Computed values

RPA, on RPBE's structures gives a (010)-oriented Dy2GaSi surface in P2_1/m, no. 11 an adsorption energy of CO in the RPA of -1.72 eV.

r2SCAN meta-GGA predicts that a (101)-oriented HgIn2GeN4 surface in I-42m, no. 121 has a work function of 4.80 eV.

r2SCAN meta-GGA gives a (100)-oriented HfTa3C4 surface in Pm-3m, no. 221 an adsorption energy of H by r2SCAN of -0.053 eV.

r2SCAN meta-GGA predicts that a (010)-oriented silver titanate surface in C2/c, no. 15 has a surface energy of 0.75 J/m².

HSE06 hybrid DFT predicts that La2FeCrO6 in P21/c has an energy of formation of -2.88 eV per atom.

a calculation of effective masses (r2SCAN on HSE06's structure, without spin-orbit coupling) predicts that IrSbS in Pca2_1, no. 29 has a mean hole mass of 0.70 mₑ, a hole mass in the lightest direction of 0.64 mₑ, a hole mass in the heaviest direction of 0.86 mₑ, a density-of-states mass of the holes of 1.83 mₑ, a holes' distance to the next band at their edge of 0.27 eV and a holes' least distance to the next band, among the states near their edge of 0.00 eV.

r2SCAN meta-GGA predicts that Pr24Mg7Pt in P4/mmm, no. 123 has a volume of 32.0 Å³ per atom.

DD-RSH-CAM with spin-orbit coupling gives wurtzite-stannite Cu2MgSiSe4 a theoretical excess of the least direct gap over the band gap by DD-RSH-CAM of 0.00 eV.

r2SCAN meta-GGA gives a (010)-oriented Hf3CBi surface in Cmcm, no. 63 (slab: large) an adsorption energy of H by r2SCAN of -1.16 eV.

r2SCAN meta-GGA gives Ti3Zn2O in P4132 an energy of formation of -1.15 eV per atom.

r2SCAN meta-GGA gives scandium digermanide in Cmcm, no. 63 a shear modulus of 60 GPa and a Young's modulus of 147 GPa.

r2SCAN meta-GGA gives ScZr5N6 in C2/m, no. 12 (remark: 100% if the elements aren't told apart) a share of the equilibrium shape on its main form of face of 67 %.

r2SCAN meta-GGA predicts that Sc5AsS4 in Immm, no. 71 has a shear modulus of 60 GPa and a Young's modulus of 151 GPa.

r2SCAN meta-GGA predicts that germanium dioxide in Ibam, no. 72 has a net moment of 0.00 μB per atom.

r2SCAN+rVV10 gives DyHI2 in P63/mmc a volume of 26.5 Å³ per atom.

HSE06 hybrid DFT gives Cs2Te3 in Cmc2_1, no. 36 a theoretical least direct gap of 1.26 eV and a theoretical band gap with spin-orbit coupling of 1.10 eV.

r2SCAN+rVV10 gives Sc3AsTe2 in C2/m a volume of 23.6 Å³ per atom.

the study of doping limits (r2SCAN+rVV10, against HSE06's band edges) gives Sb3AsTe6 in P21/m a p-type doping limit above the valence-band top of -0.10 eV.

r2SCAN+rVV10 predicts that Rb4AuS in P4/nmm, no. 129 has an energy of formation of -0.55 eV per atom.

r2SCAN+rVV10 gives ScPd8 in I4/mmm, no. 139 a shear modulus of 58 GPa and a Young's modulus of 158 GPa.

RPBE predicts that the (132) surface of La2AgZn5 in Cmcm has an adsorption energy of OH by RPBE of -1.52 eV, an adsorption energy of Cl by RPBE of -2.23 eV and an adsorption energy of Cl less that of OH by RPBE of -0.712 eV.

r2SCAN, against HSE06's band edges predicts that a lithium dopant on a lead site (Li_Pb) in antiferroelectric lead zirconate has a defect's acceptor level, above the valence-band top of 0.35 eV and a defect's deepest level, from the nearer band edge of 0.35 eV.

r2SCAN+rVV10 gives La4InSb2 in I-42d, no. 122 a shear modulus of 28 GPa and a Young's modulus of 70 GPa.

the study of a defect in DD-RSH-CAM (with r2SCAN+rVV10's lattice and size correction) gives a silicon interstitial (Si_i) in InSiTe3 in P-31m, no. 162 a defect's donor level by DD-RSH-CAM, below the conduction-band bottom of 0.22 eV and a defect's deepest level by DD-RSH-CAM, from the nearer band edge of 0.31 eV.

r2SCAN meta-GGA gives LiBiSiO4 in Pnma an electronic permittivity by r2SCAN of 3.93.

r2SCAN meta-GGA predicts that LaIrSiN in P4/nmm, no. 129 has a bulk modulus of 175 GPa.

r2SCAN meta-GGA predicts that a (114)-oriented Nb3B4 surface in Immm, no. 71 has a surface energy of 2.99 J/m².

When Ge4TeSe3 (alloy, P63mc) is measured, the bulk modulus is 20 GPa (synchrotron powder XRD in a diamond anvil cell). r2SCAN+rVV10 predicts that Ge4TeSe3 in R3m, no. 160 has a bulk modulus of 37 GPa.

HSE06 hybrid DFT predicts that Li5AlSi2O8 in C2, no. 5 has a theoretical least direct gap of 6.62 eV.

r2SCAN with independent particles and B3LYP's gap predicts that Cu2Al2Se3S in C2, no. 5 (gap: own, wavelength: 589, thickness: 500) has a spread of the onset of absorption between polarisations of 0.21 eV, an absorption coefficient at 589 nm of 0.00 per μm, a limiting solar efficiency of a film 500 nm thick of 7.7 % and an electronic permittivity by independent particles of 5.74.

r2SCAN+rVV10 gives a (0001)-oriented GaSnTe surface in R-3m, no. 166 a work function of 4.40 eV.

r2SCAN meta-GGA predicts that Ba4ZrNb9O18 in I4/mmm has an elongation of the equilibrium shape of 1, a flatness of the equilibrium shape of 1.19, a share of the equilibrium shape on its main form of face of 42 %, a mean surface energy of the equilibrium shape of 1.36 J/m², a formation energy of a 5 nm particle of -2.734 eV per atom and a sphericity of the equilibrium shape of 0.87.